Simulation summary

At the revTPSS level, gallium phosphide (GaP) ((001) in-plane biaxial strain of +1.6%) shows a hole effective mass (harmonic mean over directions) of 0.204 m₀, an E_strained − E_unstrained of 3.927 meV atom⁻¹ and a mean biaxial stress (tension positive) of 2.062 GPa. Experimentally, unstrained GaP (cubic, F-43m) has a hole mass of 0.6 m_e.
At the HSE06@PBE level, Li2CN2 [I4/mmm] (+1% uniaxial strain along [001]) shows a computed bandgap of 4.85 eV.
According to DFT-LDA, the yttrium scandium nitride YScN2 [P-4m2] (remark: without LO-TO splitting) has a highest-frequency Γ mode without LO–TO splitting of 596 1/cm.
According to optB88-vdW, ordered Sn0.25Si0.75 [Fmm2] (+1% (001) biaxial strain, out-of-plane dimension fixed) has a computed direct gap Eg,dir of 0.331 eV.
According to r²SCAN, indium(I) iodide (InI) [Cmcm] has an a-axis length of 4.878 Å, a b-axis length of 12.88 Å, a c lattice constant of 4.815 Å, a density ρ of 5.308 g/cm^3 and a mean distance to the closest neighbouring atom of 3.223 Å. When InI (Cmcm) is measured, a = 4.75, b = 12.76, c = 4.91 Å (diffraction, on the paper's own axes) and the density is 5310 kg/m³.
According to r²SCAN, CuZnP [F-43m] has a mean atomic volume of 14.9 Å³/atom.
At the MACE-MPA-0 (machine-learned potential) level, Hf2CN [R-3m] shows a formation energy of -1.48 eV atom⁻¹.
According to GGA-PBEsol, InAl2PAs2 [P3m1] (under uniaxial strain of -0.75% in the [1-100] direction) has a computed bandgap of 0.77 eV.